DFT results

Formula & Space group & Case & Theory & Remark & Result & measured \\
\hline
Al3P2As & Imm2 & (100) surface, 5.8 Å film & PBE+D3 & - & calculated smallest valence-to-conduction band gap at the same k-point 0.540 eV & - \\
Ni3Pb2S2 & R-3m & neutral Pb vacancy (8-fold site), 28-atom cell, from the pure elements & GGA-PBEsol & doubtful & E_form 1.81 eV & - \\
Pd2TeSeS2 & P2_1, No. 4 & - & GGA-PBEsol & - & E_form -0.28 eV per atom & - \\
CoNiB2 & Amm2 & (010) surface, 5.8 Å film & LDA & - & workfunction 5.10 eV & - \\
orthorhombic perovskite NbKO3 & - & neutral point defect V(K), simulation box of 30 atoms & PBE0 & - & calculated electronic gap between occupied and empty levels 0.000 eV & - \\
Heusler AlMn2V & - & (110) facet, t_film = 8.1 Å & GGA-PBE & doubtful & electronic DOS in a window of about ±0.2 eV centered on the Fermi energy 0.820 states/eV per atom; spin polarization around the Fermi energy -32.91 %; maximum site-projected spin moment 2.720 μB & - \\
GaKF4 & I-4m2, No. 119 & - & LDA & - & electron band mass 0.67 m₀ & - \\
ilmenite-type MgSnO3 & R-3 & - & PET-OMAD-S+D3(BJ) (machine-learned potential) & - & volume per atom 11.1 Å³ per atom & - \\
ε-Fe3N & - & - & GGA-PBEsol & - & electronic DOS in a window of about ±0.4 eV centered on the Fermi energy 0.877 states/eV per atom; spin polarization around the Fermi energy -41.29 %; maximum site-projected spin moment 2.055 μB & ordered moment 2 μB (powder, for Fe, SQUID magnetometry) \\
monoclinic Li2CO3 & - & (001) facet, t_film = 5.8 Å & r²SCAN & - & CBM depth below vacuum 0.60 eV & - \\
GaAlCs2S4 & C2, No. 5 & - & SevenNet-l3i5 (machine-learned potential) & - & volume per atom 32.9 Å³ per atom & - \\
NbTaAsP & Imm2, No. 44 & (010) facet, t_film = 6.8 Å & GGA-PBEsol & - & specific surface energy 2.70 J m-2 & - \\